Simulation summary

Crystal	Symmetry	Case	Functional	Theoretical direct band gap [eV]	observed
hexagonal C2 Si1 Zr1	P6₃mc, No. 186	-2.25% [0001] uniaxial strain	HSE06@PBE	1.711	-
tetragonal B1 Cu1 S2	I4̄2d, No. 122	+2.4% (001) biaxial strain	HSE06 hybrid DFT	2.567	B1 Cu1 S2 (I-42d): optical gap 3.61 eV (at an unstated temperature, by diffuse reflectance, on a powder)
scheelite-type AgReO₄	-	(100) in-plane biaxial strain of +3.6%, no out-of-plane cell relaxation	WC	2.244	-
hexagonal Al1 As1 B1 N1	P6̄m2, No. 187	-	r²SCAN+D3(BJ)	0.847	-